First-principles data

Compound & Space group & Case & Functional & Volume per atom [Å3/atom] & expt. \\
\hline
MoAsI & R3m, no. 160 & - & PBE+D3(BJ) & 21 & - \\
3C-barium ruthenate & - & - & r2SCAN meta-GGA & 13 & BaRuO3 (R-3m): volume = 13.78 Å³/atom (diffraction) \\
NiAg4 & C2/m, no. 12 & - & DFT-LDA & 15 & - \\
V2Cr2BP2 & P-62m, no. 189 & - & DFT (PBE) & 12 & - \\
Hf3S4Se2 & Cm, no. 8 & -1% biaxial strain in the (010) plane & SevenNet-0+D3(BJ) (machine-learned potential) & 22 & - \\
VP2O7 & P21, no. 4 & -2.4% biaxial strain in the (100) plane & SevenNet-0 (machine-learned potential) & 13 & unstrained VP2O7 (P21): volume = 12.38 Å³/atom (diffraction) \\
strontium chloride (SrCl2) & Pnnm, no. 58 & - & DFT (PBEsol) & 33 & SrCl2 (Fm-3m): volume = 28.30 Å³/atom (diffraction) \\
SrAl2PbO6 & R32 & - & DFT (PBEsol) & 11 & - \\
LaYGa2O6 & P4/mmm, no. 123 & - & MACE-MPA-0 (machine-learned potential) & 12 & - \\
Pd3As & I-4 & -1% biaxial strain in the (001) plane & DFT (PBEsol) & 15 & - \\
gold monoiodide (AuI) & F-43m, no. 216 & - & r2SCAN meta-GGA & 34 & AuI (P42/ncm): volume = 32.48 Å³/atom (diffraction) \\
iron(III) antimonate (FeSbO4) & Cmmm, no. 65 & +2.4% uniaxial strain along [010] & MACE-MPA-0 (machine-learned potential) & 12 & - \\
MgSiNSb & P3m1, no. 156 & -1% uniaxial strain along [0001] & revPBE & 21 & - \\
SnSe & F-43m & - & DFT-LDA & 36 & SnSe (Fm-3m): volume = 27.27 Å³/atom (diffraction) \\
Ag5CuSn2 & Pmm2, no. 25 & -1% biaxial strain in the (100) plane & DFT (PBE) & 19 & - \\
ZrTiSiGe & Pmm2 & - & DFT-LDA & 16 & - \\